Simulation summary

In the lab, unstrained P1 Si1 (Cmc21) shows a volume of 20.64 Å³/atom (293 K, diffraction). At the PET-OMat-S+D3(BJ) (machine-learned potential) level, P1 Si1 [#164] (under biaxial strain of -1% in the (0001) plane) shows a cell volume per atom of 19 Å³ per atom.

According to r2SCAN, the magnesium phosphide MgP [#187] has a cell volume per atom of 19 Å³ per atom.

According to r2SCAN+SOC, the V-Mo-Ru compound V3MoRu2 [#123] has a cell volume per atom of 14 Å³ per atom.

According to PBEsol, RhAg2Ga [P4/mmm] has a cell volume per atom of 15 Å³ per atom.

Experiment gives Ag1 C2 K1 N2 (P-31c) a volume of 23.02 Å³/atom (diffraction). At the GAM level, Ag1 C2 K1 N2 [#12] shows a cell volume per atom of 25 Å³ per atom.

According to rVV10, H2 Hf1 Se1 [#166] has a cell volume per atom of 13 Å³ per atom.

In experiments on ZnCu2SiS4 (Pmn21), the volume is 18.26 Å³/atom (296 K, diffraction). According to r2SCAN, wurtz-stannite ZnCu2SiS4 has a cell volume per atom of 18 Å³ per atom.

At the PBEsol level, MgCuAl [Imma] shows a cell volume per atom of 15 Å³ per atom.

According to HSE06, Heusler TiPd2In has a cell volume per atom of 16 Å³ per atom.

According to rev-vdW-DF2, B1 Te1 [#166] has a cell volume per atom of 21 Å³ per atom.

When unstrained Ta2Ni (I4/mcm) is measured, the volume is 15.55 Å³/atom (diffraction). According to HSE06, CuAl2-type Ta2Ni (under biaxial strain of -1.5% in the (001) plane) has a cell volume per atom of 15 Å³ per atom.

According to PBEsol, the Li-Ca-Ru-Ga compound LiCaRuGa3 [#160] has a cell volume per atom of 17 Å³ per atom.

According to PBEsol, the yttrium scandium aluminum nitride Y2Sc2AlN5 [#71] has a cell volume per atom of 12 Å³ per atom.

At the PBEsol level, the Y-Zn-Al compound YZn2Al2 [#139] shows a cell volume per atom of 18 Å³ per atom.

According to PBEsol, TiPd4 [I4/m] has a cell volume per atom of 15 Å³ per atom.

Experimentally, Ag3In (Pm-3m) has a volume of 17.79 Å³/atom (diffraction). At the r2SCAN+rVV10 level, the Ag-In compound Ag3In [#194] shows a cell volume per atom of 18 Å³ per atom.

Experimentally, CaZn2P2 (P-3m1) has a volume of 19.31 Å³/atom (diffraction). At the PET-MAD-S 1.6 (machine-learned potential) level, the calcium zinc phosphide CaZn2P2 [#164] shows a cell volume per atom of 19 Å³ per atom.

According to r2SCAN+D4, MgCuZn2 [Cmmm] has a cell volume per atom of 14 Å³ per atom.

According to optPBE-vdW, ordered In0.5Ga0.5As0.5Sb0.5 [#99] (under biaxial strain of +0.75% in the (001) plane) has a cell volume per atom of 28 Å³ per atom.

At the TM level, Ba1 Br1 Cl1 H1 [#6] (at a pressure of 4 GPa) shows a cell volume per atom of 24 Å³ per atom.

At the PBEsol level, Al5 As4 In2 P3 [#160] shows a cell volume per atom of 23 Å³ per atom.

Experiment gives CoPt3 (Pm-3m) a volume of 14.06 Å³/atom (diffraction). According to PBEsol, L12-ordered CoPt3 has a cell volume per atom of 14 Å³ per atom.

As measured, Nb (Im-3m) has a volume of 18.07 Å³/atom (diffraction). At the SevenNet-0 (machine-learned potential) level, Nb shows a cell volume per atom of 18 Å³ per atom.

At the PET-MAD-S 1.6 (machine-learned potential) level, the Ba-Mg-Hg-Al compound BaMgHg2Al2 [#164] shows a cell volume per atom of 25 Å³ per atom.